Calculated properties

Crystal, Symmetry, System, Method, Remark, Result, experiment
tetragonal AgCuAl2, #99, -1.5% uniaxial strain parallel to [100], GGA-PBEsol, -, N(E) within ~0.2 eV of E_F 0.370 states/eV per atom; uniaxial stress (tension positive) -1.593 GPa, -
monoclinic hafnium iodide, #13, -, rev-vdW-DF2, -, lowest q = 0 optical phonon frequency ν_opt (minus sign if imaginary) 25.76 1/cm, -
Fe3Sn, Pm-3m, -, PET-OMat-S (machine-learned potential), -, volume 13.7 A^3/atom, Fe3Sn (P63/mmc): volume 13.98 Å³/atom (diffraction)
triclinic TiGeSi2N4O2, #1, +1% uniaxial strain parallel to [010], PET-OMAD-S (machine-learned potential), -, energy relative to the unstrained structure 0.565 meV atom⁻¹; uniaxial stress (tension positive) 1.376 GPa, -
hexagonal NiFe, #187, "uniaxially strained by -2.4% along [1-100], zero transverse strain", GGA-PBEsol, -, mean nearest-neighbor separation 2.428 angstrom; min. Fe–1NN distance 2.428 angstrom; d_max from Fe to its first coordination shell 2.476 angstrom, -
orthorhombic Mg2Pb3S4Se, #44, [001]–[100] shear strain: +1.5%, GGA-PBEsol, -, computed minimum direct energy gap 1.010 eV, -
monoclinic TiSi2O6, #5, under biaxial strain of -1.6% in the (001) plane, SCAN, -, computed band gap 4.80 eV, -
β-zirconium chloronitride, -, under biaxial strain of -3% in the (0001) plane, r2SCAN+D3(BJ), -, computed minimum direct energy gap 2.750 eV, "unstrained ZrNCl (R-3m): smallest direct gap 3.4 eV (at an unstated temperature, by optical absorption)"
FeCo2Pt, P-6m2, on the lattice of FeCo2Ni, GGA-PBEsol, doubtful, total magnetic moment per atom 0.75 Bohr magnetons per atom, -
GeC, P3m1, -, r²SCAN, -, volume 11.9 A^3/atom, -
M-type lutetium orthotantalate, #15, -, PBE0@PBE, -, computed minimum direct energy gap 6.760 eV, -
rhombohedral RuIrSi4, #166, under biaxial strain of +0.5% in the (0001) plane, GGA-PBE, -, cell length a 4.050 angstrom; length of lattice vector c 19.61 angstrom; theoretical density 7.251 g/cm^3; mean nearest-neighbor separation 2.460 angstrom; min. Si–1NN distance 2.451 angstrom; d_max from Si to its first coordination shell 2.491 angstrom, -
La2Y2Lu2O9, P3m1, -, r²SCAN, -, m_e* 1.95 m_e, -
simple cubic elemental antimony, -, relaxed from Pm-3m, GGA-PBEsol, -, volume 28.9 A^3/atom, volume 31.55 Å³/atom (diffraction)
WMoN2, P63/mmc, -, optB88-vdW, -, N(E) within ~0.2 eV of E_F 0.359 states/eV per atom, -
CrMoO6, -, "ultrathin sheet, both in-plane lattice constants changed by +0.5%", rSCAN, doubtful, ionization energy 9.14 eV, -
cubic ordered ZrSe0.75S0.25, #221, -, r²SCAN, doubtful, N(E) within ~0.2 eV of E_F 0.753 states/eV per atom, -
tetragonal molybdenum monophosphide, #109, -, GGA-PBE, -, computed band gap 0.00 eV, "MoP (P-6m2): band gap 0 eV (a metal, no gap)"
Cs2ZrF4Cl2, P4/mmm, -, PET-MAD-S 1.6 (machine-learned potential), doubtful: it relaxed to a cell whose proportions differ from the given one's by over 8%, heat of formation -2.82 eV atom⁻¹, -
tetragonal ordered SnS0.5Se0.5, #123, at the lattice parameters of Cd2SSe, GGA-PBE, -, mean nearest-neighbor separation 2.814 angstrom; average of the 6 shortest interatomic distances from the Sn site 2.815 angstrom, -
orthorhombic VMn2O6, #64, -, PBE+U, -, total magnetic moment per atom 0.78 Bohr magnetons per atom, -
TaNbS2Se2, -, sheet, GGA-PBE, -, work function φ 5.00 eV, -
rhombohedral scandium(III) oxide, #167, -, HSE03, -, computed band gap 5.79 eV, Sc2O3 (Ia-3): band gap 6.0 eV (approximate)
Mg3Zn5O8, Pm, -1% biaxial strain in the (001) plane, GGA-PBE, -, energy relative to the unstrained structure 1.154 meV atom⁻¹; mean in-plane stress (negative in compression) -1.445 GPa, -